First-principles data

CuP15 in P-1, (001) surface by r2SCAN => surface energy γ 0.0 J m⁻²
SrPd<sub>3</sub>Ti<sub>4</sub>O<sub>12</sub> in No. 204 by HSE06 => V/N 11 Å³ per atom
ThCo in Pm-3m by r2SCAN => V/N 22 Å³ per atom [experimental value: ThCo (Cmcm): volume 21.16 Å³/atom (diffraction)]
Zr<sub>3</sub>Sn<sub>2</sub>C<sub>2</sub>(0001) surface in No. 166 by r2SCAN => E<sub>vac</sub> − E<sub>F</sub> 5.2 eV
Hf6Ge11 in P1, (01-1) surface by r2SCAN => surface energy γ 1.4 J m⁻²
Ag2CuAsS4 in I-42m by HSE06 => theoretical bandgap 1.3 eV
Ag<sub>11</sub>V<sub>12</sub>O<sub>36</sub> in No. 5 by r2SCAN (remark: the magnetic order is undecided) => net spin moment 0.0 μB per atom
RbTlGaAlS<sub>4</sub> in No. 15 by r2SCAN => theoretical bandgap 2.9 eV
Li3B13N13 in Pm, (201) surface by r2SCAN+rVV10 => surface energy γ 0.4 J m⁻²
Co<sub>2</sub>ZnGa<sub>4</sub>Ge in No. 84 by rev-vdW-DF2 => maximum local magnetic moment 0.75 μB, saturation magnetisation μ_0M_s 0.00 T, abs((N_↑ − N_↓)/(N_↑ + N_↓)) at E<sub>F</sub> 0.00 %, ferromagnetic stabilization energy relative to the lowest competing magnetic order -11 meV per magnetic atom
Cs2Sc4O7 in C2/m, (100) surface by r2SCAN+rVV10 => surface energy γ 0.4 J m⁻²
CuMg<sub>4</sub>O<sub>5</sub> in No. 87 by r2SCAN+U => modulus of rigidity (G) 110 GPa, E-modulus 269 GPa